Calculated properties

Ti₄CuZn in P4/mmm, #123 by DFT (PBEsol) → bulk modulus B_0 129 GPa
Ca₄Pd₂Au in R3̄m, #166 by PET-MAD-S 1.6 (machine-learned potential) → bulk modulus B_0 43 GPa
Pd4AgSn in C2/m by PET-OMAD-S (machine-learned potential) → bulk modulus B_0 161 GPa
Ta₃Nb₂VAs₃P₃ in C2, #5 by DFT (PBEsol) → bulk modulus B_0 192 GPa
ordered Hf₀.₅Ti₀.₅TaSi in Pmc2₁, #26 by hybrid DFT (HSE06) → bulk modulus B_0 188 GPa
SnO in Pmn21 by rev-vdW-DF2 → bulk modulus B_0 19 GPa [lab value: SnO (P4/nmm): bulk modulus 35 GPa (powder, energy-dispersive X-ray diffraction under pressure)]
V2NAs in P63/mmc by PET-OMat-S (machine-learned potential) → bulk modulus B_0 203 GPa
Pt8Cu in I4/mmm by DFT (PBEsol) → bulk modulus B_0 276 GPa
CaCuO₂ in Cmmm, #65 by SevenNet-0 (machine-learned potential) → bulk modulus B_0 114 GPa [lab value: CaCuO2 (P4/mmm): bulk modulus 96 GPa]
AlGaTiO₅ in Cmc2₁, #36 by MACE-MPA-0 (machine-learned potential) → bulk modulus B_0 157 GPa
RbKZnSi in Amm2, #38 by SevenNet-0+D3(BJ) (machine-learned potential) → bulk modulus B_0 17 GPa
Ru₃PtAl₄ in R3̄m, #166 by PET-MAD-S 1.6 (machine-learned potential) → bulk modulus B_0 202 GPa
AgGeSiP₃ in P1, #1 by DFT (r2SCAN) → bulk modulus B_0 86 GPa
HfZr2Cu in P4/mmm by DFT (PBEsol) → bulk modulus B_0 116 GPa
ordered In₀.₈Ga₀.₂P₀.₆As₀.₄ in Imm2, #44 by PET-OMAD-S (machine-learned potential) → bulk modulus B_0 62 GPa
MgCu₂GeTe₄ in I4̄2m, #121 by DFT (PBEsol) → bulk modulus B_0 52 GPa
BaSr7Pd2Au6 in Fmm2 by MACE-MPA-0 (machine-learned potential) → bulk modulus B_0 35 GPa
Rb₄NiO₄ in C2/m, #12 by MACE-MPA-0 (machine-learned potential) → bulk modulus B_0 24 GPa
Ti₅V₃Cr₁₆ in P4̄3m, #215 by MACE-MPA-0 (machine-learned potential) → bulk modulus B_0 185 GPa
RbCdInIBr₅ in P1, #1 by DFT (r2SCAN) → bulk modulus B_0 13 GPa
MgZr₂Pt in P4mm, #99 by DFT (PBEsol) → bulk modulus B_0 99 GPa
Ca₂ZrSnPN₃ in Pm, #6 by MACE-MPA-0 (machine-learned potential) → bulk modulus B_0 92 GPa
LaPd2GeSb in P4/nmm by DFT (PBEsol) → bulk modulus B_0 116 GPa
FePtNi₄ in P2/m, #10 by DFT (PBEsol) → bulk modulus B_0 228 GPa
HfCoSi in P4/nmm, #129 by SevenNet-l3i5 (machine-learned potential) → bulk modulus B_0 192 GPa
Co3AuSn2 in P-3m1 by MACE-MPA-0 (machine-learned potential) → bulk modulus B_0 148 GPa
MgZn₅GeO₈ in Immm, #71 by MACE-MPA-0 (machine-learned potential) → bulk modulus B_0 144 GPa
ordered RbNa₀.₅Li₀.₅CuAs in Pm, #6 by DFT (r2SCAN) → bulk modulus B_0 22 GPa
HfW₃N₂ in P4mm, #99 by HSE12 → bulk modulus B_0 333 GPa
Sn₄PSe₃ in I4/mmm, #139 by PET-MAD-S 1.6 (machine-learned potential) → bulk modulus B_0 57 GPa
Cu₃Nb₂O₈ in P1̄, #2 by DFT (r2SCAN) (remark: not the ground state) → bulk modulus B_0 117 GPa
ordered PbSe₀.₁₂₅S₀.₁₂₅Te₀.₇₅ in P1̄, #2 by GFN1-xTB (tight binding) → bulk modulus B_0 97 GPa